Calculated properties

Formula, Space group, System, experimental value, Method, Result
CaLa2SnO, P4/mmm, -, -, DFT-r2SCAN, unit cell dimension a 5.089 Å; c-axis lattice parameter 4.818 Å; mass density 6.023 g/cc; average nearest-neighbor distance 2.682 Å
Sr2Ge, "Fm-3m, #225", -, -, DFT-r2SCAN, unit cell dimension a 7.649 Å; mass density 3.679 g/cc; average nearest-neighbor distance 3.312 Å; mean interatomic distance between strontium and its 4 nearest neighbouring atoms 3.312 Å
hexagonal delafossite CuScO2, -, -2% uniaxial deformation along [1-100], "unstrained CuScO2 (P63/mmc): a = 3.216, c = 11.407 Å (100 K, diffraction)", DFT-r2SCAN, unit cell dimension a 3.172 Å; c-axis lattice parameter 11.40 Å; mass density 4.641 g/cc; average nearest-neighbor distance 1.891 Å; shortest bond length from O to its first coordination sphere 1.823 Å; longest O–X distance (X = first-shell neighbor) 1.823 Å
CaRu2O6, P-31m, -, -, DFT-r2SCAN, unit cell dimension a 5.213 Å; c-axis lattice parameter 4.780 Å; mass density 4.993 g/cc; average nearest-neighbor distance 1.980 Å
PbCaS2, "R-3m, #166", -, -, DFT-r2SCAN, unit cell dimension a 4.117 Å; c-axis lattice parameter 20.46 Å; mass density 5.165 g/cc; average nearest-neighbor distance 2.894 Å; mean interatomic distance between calcium and its 6 nearest neighbouring atoms 2.862 Å
orthorhombic PtSi, -, -1% uniaxial deformation along [001], "PtSi (Pnma): a = 5.595, b = 3.603, c = 5.932 Å (diffraction, on the paper's own axes); unstrained PtSi (orthorhombic, Pnma): density 12.4 g/cm³ (298 K)", DFT-r2SCAN, unit cell dimension a 5.633 Å; unit cell dimension b 3.628 Å; c-axis lattice parameter 5.884 Å; mass density 12.33 g/cc; average nearest-neighbor distance 2.414 Å; shortest bond length from Si to its first coordination sphere 2.414 Å
HgCd2MgS4, "I-42m, #121", under biaxial strain of -0.5% in the (001) plane, -, DFT-r2SCAN, unit cell dimension a 5.797 Å; c-axis lattice parameter 11.78 Å; mass density 4.850 g/cc; average nearest-neighbor distance 2.486 Å; shortest bond length from Hg to its first coordination sphere 2.570 Å; longest Hg–X distance (X = first-shell neighbor) 2.570 Å
W4La2SiGe3C2, "I4mm, #107", -, -, DFT-r2SCAN, unit cell dimension a 6.001 Å; c-axis lattice parameter 11.21 Å; mass density 10.55 g/cc; average nearest-neighbor distance 2.354 Å; shortest bond length from Si to its first coordination sphere 2.500 Å; longest Si–X distance (X = first-shell neighbor) 2.574 Å
Zn4BeS4Te, "R3m, #160", -2.4% uniaxial deformation along [11-20], -, DFT-HSE06, unit cell dimension a 3.866 Å; c-axis lattice parameter 47.77 Å; mass density 4.314 g/cc; average nearest-neighbor distance 2.299 Å; shortest bond length from Be to its first coordination sphere 2.081 Å; longest Be–X distance (X = first-shell neighbor) 2.354 Å
α-SnS, -, under biaxial strain of -1.2% in the (010) plane, "SnS (orthorhombic, Pnma): a = 4.329 Å (a, setting, XRD, on the paper's own axes); unstrained SnS (orthorhombic, Pnma): density 5.08 g/cm³", DFT-r2SCAN, unit cell dimension a 11.21 Å; unit cell dimension b 3.981 Å; c-axis lattice parameter 4.500 Å; mass density 4.986 g/cc; average nearest-neighbor distance 2.634 Å; shortest bond length from S to its first coordination sphere 2.634 Å
Ge2SSe2Te, "P3m1, #156", -, -, r2SCAN+rVV10, unit cell dimension a 3.574 Å; c-axis lattice parameter 12.62 Å; mass density 5.506 g/cc; average nearest-neighbor distance 2.566 Å
Cu2ZnSiS2Se2, Fmm2, -, -, DFT-HSE06, unit cell dimension a 7.564 Å; unit cell dimension b 7.696 Å; c-axis lattice parameter 10.90 Å; mass density 4.632 g/cc; average nearest-neighbor distance 2.257 Å; shortest bond length from Si to its first coordination sphere 2.160 Å
CdSiN2, I-42d, -2.25% biaxial strain in the (001) plane, -, DFT-r2SCAN, unit cell dimension a 4.704 Å; c-axis lattice parameter 8.414 Å; mass density 6.013 g/cc; average nearest-neighbor distance 1.870 Å; shortest bond length from N to its first coordination sphere 1.741 Å; longest N–X distance (X = first-shell neighbor) 1.741 Å
Ag3Te, "Pm-3m, #221", -, -, DFT-PBEsol, unit cell dimension a 4.246 Å; mass density 9.785 g/cc; average nearest-neighbor distance 3.003 Å
HfLa4, "R-3m, #166", at 2 GPa, -, DFT-r2SCAN, unit cell dimension a 3.494 Å; c-axis lattice parameter 43.49 Å; mass density 7.951 g/cc; average nearest-neighbor distance 3.407 Å; average nearest-neighbor distance at the 12-coordinate Hf site 3.422 Å
Zr2GaN, R3m, -, -, DFT-r2SCAN, unit cell dimension a 3.250 Å; c-axis lattice parameter 21.19 Å; mass density 6.843 g/cc; average nearest-neighbor distance 2.428 Å
AlV3Nb2, "R-3m, #166", under biaxial strain of -1.2% in the (11-20) plane, -, DFT-r2SCAN, unit cell dimension a 4.879 Å; c-axis lattice parameter 12.97 Å; mass density 6.728 g/cc; average nearest-neighbor distance 2.601 Å; shortest bond length from Nb to its first coordination sphere 2.856 Å; longest Nb–X distance (X = first-shell neighbor) 3.261 Å
P2Se, "C2/m, #12", -, -, r2SCAN+D3(BJ), unit cell dimension a 11.03 Å; unit cell dimension b 3.310 Å; c-axis lattice parameter 8.960 Å; mass density 3.294 g/cc; average nearest-neighbor distance 2.261 Å; mean interatomic distance between selenium and its 2 nearest neighbouring atoms 2.293 Å
open-framework Si (Si24), -, under biaxial strain of -1% in the (010) plane, "Si (Cmcm): a = 3.818, b = 10.692, c = 12.637 Å (powder X-ray diffraction, on the paper's own axes); unstrained Si (Si24, Cmcm): density 2.163 g/cm³", DFT-HSE06, unit cell dimension a 3.791 Å; unit cell dimension b 10.73 Å; c-axis lattice parameter 12.56 Å; mass density 2.190 g/cc; average nearest-neighbor distance 2.334 Å; shortest bond length from Si to its first coordination sphere 2.333 Å
In6NP2As3, "P3m1, #156", -, -, DFT-r2SCAN, unit cell dimension a 4.148 Å; c-axis lattice parameter 20.38 Å; mass density 5.413 g/cc; average nearest-neighbor distance 2.490 Å
PtSnTiS6, "R3, #146", at 8 GPa, -, r2SCAN+D3(BJ), unit cell dimension a 6.004 Å; c-axis lattice parameter 15.49 Å; mass density 5.708 g/cc; average nearest-neighbor distance 2.394 Å; shortest bond length from S to its first coordination sphere 2.376 Å; longest S–X distance (X = first-shell neighbor) 2.519 Å
CdHgZn3S5, R3m, -, -, DFT-r2SCAN, unit cell dimension a 3.934 Å; c-axis lattice parameter 48.99 Å; mass density 5.080 g/cc; average nearest-neighbor distance 2.373 Å
CoMn2V3, "P4/mmm, #123", -, -, DFT-PBEsol, unit cell dimension a 2.848 Å; c-axis lattice parameter 8.494 Å; mass density 7.751 g/cc; average nearest-neighbor distance 2.450 Å; mean interatomic distance between cobalt and its 8 nearest neighbouring atoms 2.482 Å
InHf3, "Fmmm, #69", -, -, DFT-r2SCAN, unit cell dimension a 6.099 Å; unit cell dimension b 6.102 Å; c-axis lattice parameter 9.363 Å; mass density 12.40 g/cc; average nearest-neighbor distance 3.049 Å; mean interatomic distance between hafnium and its 12 nearest neighbouring atoms 3.139 Å